Computed values

We ran HISS on rhombohedral CdMgSTe in R3m and found that its calculated bandgap energy is 1.97 eV.
When Hf3N4 (I-43d) is measured, the band gap is 2.05 eV (soft X-ray absorption and emission spectroscopy). We ran DD-r2SCANH on c-hafnium(IV) nitride and found that its calculated bandgap energy is 1.96 eV.
When Pt4Se3S in I-42m is calculated with HSE06 hybrid DFT, the calculated bandgap energy is 1.13 eV.
When Zr3MnO in Pm-3m (-3% uniaxial strain along [110]) is calculated with DFT (PBEsol), the calculated bandgap energy is 0.00 eV.